compound & symmetry & system & theory & V$_0$ (PBEsol) [Å³ per atom] & PBEsol formation enthalpy ΔH$_f$ at 0 K [eV/atom] & measured \\
\hline
zirconium copper antimonide Zr$_2$CuSb$_3$ & P$\bar{4}$m2 & compare: mixture & PBEsol & 21.39 & -0.517 & volume 22.51 Å³/atom (diffraction) \\
Nb-Ni-Ga compound NbNi$_5$Ga$_4$ & P6$_3$/mmc & compare: mixture & PBEsol & 12.42 & -0.409 & - \\
yttrium palladium boride Y$_2$Pd$_6$B & P4/mmm & compare: structure & PBEsol & 15.90 & -0.805 & - \\
Y-Co-Ga compound YCoGa$_2$ & Cmcm & compare: mixture & PBEsol & 16.69 & -0.581 & - \\
magnesium nickel phosphide Mg$_6$Ni$_{16}$P$_7$ & Fm$\bar{3}$m & compare: mixture & PBEsol & 11.65 & -0.588 & - \\
sodium tin oxide Na$_2$Sn$_2$O$_3$ & I2$_1$3 & compare: mixture & PBEsol & 16.34 & -1.419 & - \\
lithium germanide LiGe & P4/mmm & compare: structure & PBEsol & 15.27 & -0.305 & LiGe (I41/a): volume 17.23 Å³/atom (293 K, diffraction) \\
theta-CuAl2 & I4/mcm & compare: structure & PBEsol & 14.45 & -0.174 & volume 14.96 Å³/atom (diffraction), formation enthalpy -9.75 kcal/mol (298 K) \\